Computed values

Task: estimate the r2SCAN+U result for monoclinic Zn3NiFe8O16 in C2, no. 5.
Answer: rigidity modulus 66 GPa and Young's modulus of elasticity 177 GPa

Q: What does LDA give for the (001) surface of Y12Fe5Pb in Immm?
A: The surface energy γ is 1.29 J/m2.

Q: What does r2SCAN+rVV10 give for triclinic Cu3Nb2N3S in P1, no. 1?
A: The mean atomic volume is 11.9 A^3/atom.

Q: What does a learned potential, on a structure that the potential relaxed and DFT didn't give for rhombohedral W2IrC in R-3m, no. 166?
A: The V_MLIP (MLIP-relaxed geometry, not DFT-relaxed) is 12.93 A^3/atom, the MLIP formation energy (MLIP-relaxed structure, no DFT relaxation) is 0.067 eV per atom and the machine-learned force field energy above the hull of competing phases (MLFF-optimised geometry, not optimised by DFT) is 319 meV atom⁻¹.

Task: estimate the PBEsol result for trigonal TiFe2Ni4Zn2Al3 in P-3m1, no. 164.
Answer: crystallographic density D_x 7.16 g/cc, energy above the convex hull of competing phases 26 meV atom⁻¹ and N(E_F) 0.74 per eV per atom

Task: estimate the r2SCAN+U result for rhombohedral CoFe2In3AlO10 in R3m, no. 160.
Answer: formation energy from the elements -1.98 eV per atom

Task: estimate the r2SCAN result for MgRu2O5 in P-1.
Answer: mean atomic volume 10.8 A^3/atom

Q: What does r2SCAN+U give for trigonal MnFeIn2O6 in P31m, no. 157?
A: The energy gain of the lowest magnetic state found (collinear or noncollinear) over the trial's own order is 10.7 meV per magnetic atom, the energy lowering due to spin noncollinearity with the structure frozen is 11.8 meV per magnetic atom, the relative spin angle θ for the closest neighbors that are not collinear is 120 deg, the noncollinear stabilization energy relative to the most stable collinear configuration is 10.7 meV per magnetic atom, the noncoplanar stabilization energy relative to the most stable coplanar or collinear spin configuration is 0.0 meV per magnetic atom and the E_FM − E_min (minimum over collinear and non-collinear orders) is 103 meV per magnetic atom.

Task: estimate the r2SCAN result for orthorhombic MnP in Pnma, no. 62.
Answer: bulk modulus B_0 106 GPa
Experimentally, MnP (Pnma) has a bulk modulus of 116 GPa (MnP-type orthorhombic, high-pressure diffraction).

Task: estimate the r2SCAN+U result for Ni2IrO5 in C2/m.
Answer: crystallographic density D_x 7.25 g/cc, energy above the convex hull of competing phases 366 meV atom⁻¹ and N(E_F) 0.06 per eV per atom

Q: What does r2SCAN+U give for monoclinic Mo2O5 in Pc, no. 7?
A: The mean atomic volume is 17.6 A^3/atom.

Q: What does r2SCAN+rVV10 give for triclinic Co5SiP2 in P1, no. 1 (remark: the magnetic order is undecided)?
A: The net magnetic moment μ is 0.06 Bohr magnetons per atom.

Task: estimate the r2SCAN result for triclinic (NO2)2Zr4(NO3)(PO4)2(OH)F10 in P1, no. 1.
Answer: crystallographic density D_x 2.28 g/cc, energy above the convex hull of competing phases 85 meV atom⁻¹ and cohesive energy 5.17 eV per atom

Task: estimate the r2SCAN+U result for Ni2HfO5 in P21/c.
Answer: calculated VBM–CBM gap 0.00 eV

Q: What does HSE06 give for Ge2SiO6 in P42/mnm?
A: The formation energy from the elements is -2.03 eV per atom.

Q: What does r2SCAN give for rhombohedral CaSn4 in R-3m, no. 166?
A: The crystallographic density D_x is 5.25 g/cc, the cohesive energy is 3.28 eV per atom and the N(E_F) is 0.115 per eV per atom.